Calculated properties

[DFT (r2SCAN)] MgAu5As (space group P4/mmm, #123): quadrupole coupling size (As) = 78.6 MHz, highest NQR line (As) = 39.3 MHz
[r²SCAN+rVV10 shifted to the HSE06 gap] Tl2CaThSe4 (space group P2/m, #10): calculated onset above band gap = 1.01 eV, onset of direct absorption at 10 per μm = 3.38 eV, direct absorption at 589 nm = 0.036 per μm, efficiency of an ideal solar cell 0.5 μm thick by direct absorption = 5.0 %
[r²SCAN+rVV10] GdScS2I2 (space group Pmm2, #25), gadolinium-155 Mössbauer spectra: isomer shift against a source in SmPd3 (Gd) = 0.49 mm/s, quadrupole coupling (Gd) = -1.21 mm/s, field gradient Vzz (Gd) = -2.75 ×10²¹ V/m², field gradient's asymmetry (Gd) = 0.10
[DFT (r2SCAN)] La4Au2N (space group I4/mmm, #139): nearest neighbours (La–N) = 2.54 Å, nearest neighbours (La–Au) = 2.92 Å
[r²SCAN+rVV10 shifted to the HSE06 gap] BaZrSeS2 (space group P4/mmm, #123): refractive index at long wavelengths = 2.95, electronic permittivity = 8.72, refractive index at 589 nm = 3.44, birefringence at long wavelengths = 0.004, birefringence at 589 nm = 0.250, onset of direct absorption at 1 per μm = 1.46 eV
[r²SCAN+rVV10] C10H18N2O6Zn2 (space group P21/c): shear modulus = 13.0 GPa, Young's modulus = 33.8 GPa, Poisson ratio = 0.30, density = 2.17 g/cm³, hydrostatic bulk modulus = 27.4 GPa, universal anisotropy index = 0.77
[DFT (r2SCAN)] AgCrSnS4 (space group Imma, #74): field gradient Vzz (Sn) = -3.98 ×10²¹ V/m², field gradient's asymmetry (Sn) = 0.30
[DFT (r2SCAN)] V2FeNi (space group P4/mmm, #123): nearest neighbours (V–Fe) = 2.53 Å, nearest neighbours (V–Ni) = 2.53 Å
[DFT (r2SCAN)] Mn3Ni4Ga (space group I4/mmm): net moment = 1.77 μB/atom
[DFT (r2SCAN)] Li6CrH8 (space group Fm-3m, #225): electrons per atom (filled shells, Cr 3d) = 4.9, band centre from the Fermi level (filled shells, Cr 3d) = -3.74 eV, electrons per atom (filled shells, H 1s) = 1.5, band centre from the Fermi level (filled shells, H 1s) = -5.46 eV
[DFT (r2SCAN)] Ce2PuTaN6 (space group P21/c, #14): calculated least direct gap = 0.61 eV, calculated band gap with spin-orbit coupling = 0.40 eV
[DFT (r2SCAN)] NiRh7 (space group Fm-3m, #225): net moment = 0.40 μB/atom
[r²SCAN+U] AgCd2CoF8 (space group Cmmm, #65): mean Bader charge (Ag) = 1.13 e, mean Bader charge (Cd) = 1.53 e, mean Bader charge (Co) = 1.74 e, mean Bader charge (F) = -0.74 e
[DFT (r2SCAN)] Pd2CuAu2 (space group C2/m, #12): unscreened plasma energy of free electrons = 6.25 eV, least unscreened plasma energy over polarisations = 5.91 eV, plasmonic quality −ε1/ε2 at 633 nm = 0.52, sunlight absorbed by an opaque piece = 34 %, daylight through a 10 nm film = 29 %, width of hyperbolic range = 0.00 eV
[DFT (r2SCAN)] Sr5Ca6La (space group Immm, #71): largest spin moment within a sphere = 0.91 μB
[DFT (r2SCAN)] Y4Ni10Ga21 (space group C2/m, #12): calculated band gap = 0.00 eV
[DFT (r2SCAN)] SrBi4Cu3O12 (space group Im-3, #204): energy of formation = -1.17 eV/atom
[DFT (r2SCAN)] CeRuAsO (space group P4/nmm, #129): states at the Fermi level per eV per atom of its element (Ce 5d) = 0.10, states at the Fermi level per eV per atom of its element (Ce 4f) = 1.57, states at the Fermi level per eV per atom of its element (Ru 4d) = 0.54, states at the Fermi level per eV per atom of its element (As 4s) = 0.004, states at the Fermi level per eV per atom of its element (As 4p) = 0.098, states at the Fermi level per eV per atom of its element (O 2p) = 0.032
[DFT (r2SCAN)] ordered Cd0.5Zn0.5GeAs2 (space group I-4, #82): bulk over shear modulus = 1.78, longitudinal sound speed = 4.59 km/s, transverse sound speed = 2.60 km/s, mean sound speed = 2.89 km/s, Debye temperature = 299 K, minimum lattice thermal conductivity = 0.66 W/(m K)
[DFT (r2SCAN)] potassium uranate (K2UO4) (space group I4/mmm, #139): bulk over shear modulus = 2.18, longitudinal sound speed = 4.60 km/s, transverse sound speed = 2.46 km/s, mean sound speed = 2.75 km/s, Debye temperature = 313 K, minimum lattice thermal conductivity = 0.78 W/(m K)
[DFT (r2SCAN)] Sr6NiAg (space group P-31c): nearest neighbours (Sr–Ni) = 2.97 Å, nearest neighbours (Sr–Ag) = 3.19 Å
[DFT (r2SCAN)] Ca5YPt6 (space group Cmmm, #65): interband ε2 (3 eV) = 5.1, interband ε2 (5 eV) = 5.2
[hybrid DFT (HSE06)] silver antimony sulfide (AgSbS2) (space group Fdd2, #43): calculated least direct gap = 1.22 eV, calculated band gap with spin-orbit coupling = 1.01 eV, calculated least direct gap with spin-orbit coupling = 1.17 eV; vs observed: AgSbS2 (miargyrite, monoclinic, Cc): band gap 1.72 eV (powder, diffuse reflectance spectroscopy); AgSbS2 (phase not stated): band gap 1.72 eV
[r²SCAN+rVV10] C16H18OS (space group P-1): electrons per atom (filled shells, S 3p) = 4.0, band centre from the valence band top (filled shells, S 3p) = -2.48 eV